Simulation summary

formula; space group; case; theory; remark; result; lab value
HfAgGa2; P4/mmm; -; hybrid DFT (HSE06); doubtful; Fermi velocity averaged over the Fermi surface 8.769 10⁵ m/s; -
Ir2NiAu2; R-3m; -; DFT (PBEsol); -; "second-order elastic constant C33 367.5 GPa; second-order elastic constant C44 78.08 GPa; highest spin moment of any atom 0.084 μ_B; Poisson's ratio (Hill) 0.330; v_L (polycrystal) 4.427 km/s; transverse sound velocity v_t of the polycrystalline aggregate 2.228 km/s"; -
In2BiSe; R-3m; -; DFT-LDA; -; "average DOS within approximately ±0.2 eV of the Fermi level 0.392 states/eV per atom; Fermi velocity averaged over the Fermi surface 9.087 10⁵ m/s; modulus of rigidity (Hill average) 20.16 GPa; Young's modulus E in the Hill approximation 54.20 GPa; second-order elastic constant C11 83.34 GPa; second-order elastic constant C12 42.25 GPa"; -
Mg3BeP2O; P4/mmm; -; hybrid DFT (HSE06); -; formation energy per atom -0.88 eV/atom; -
HgCd2MgSeTe3; Cm; -; DFT (PBEsol); -; V/N 32.5 A^3/atom; -
Na2MgSnSe4; I-4; at 0.5 GPa; DFT (PBEsol); without LO-TO splitting; top zone-centre optical mode 310 cm⁻¹; -
ordered Zn0.5Hg0.5S; Pmn21; -; DFT (PBEsol); -; K_0 54 GPa; -
hafnon (hafnium silicate); -; [001] axis strained uniaxially by +1.5%; SevenNet-l3i5 (machine-learned potential); -; V/N 11.0 A^3/atom; unstrained HfSiO4 (I41/amd): volume 10.73 Å³/atom (diffraction)
RhNaTe2; R3m; -; PET-OMat-S (machine-learned potential); -; V/N 26.2 A^3/atom; -
ordered Mg0.25Cd0.75Te; P3m1; -; PET-OMat-S (machine-learned potential); -; V/N 35.9 A^3/atom; -
ZnHg3MgTe5; R3m; +2.4% strain along the [11-20] axis, no transverse cell relaxation; DFT (PBEsol); -; "E(ε) − E(0) 3.675 meV/atom; tension-positive uniaxial stress 1.472 GPa"; -
TiPtCu2; Cmcm; -; AM05; -; average DOS within approximately ±0.2 eV of the Fermi level 0.893 states/eV per atom; -
Lu3NbO7; Cmcm; -; DFT (r2SCAN); -; reciprocal of the direction-averaged inverse hole effective mass 3.191 m_0; -
Mn2LaSb2; P-3m1; -; MACE-MPA-0 (machine-learned potential); -; formation energy per atom -0.28 eV/atom; -
GaFe2Y2; Immm; using the Y2Ru2Ga cell parameters; DFT (PBEsol); without LO-TO splitting; top zone-centre optical mode 173 cm⁻¹; -
Hf2SiN; Immm; -; DFT (PBEsol); -; V/N 14.9 A^3/atom; -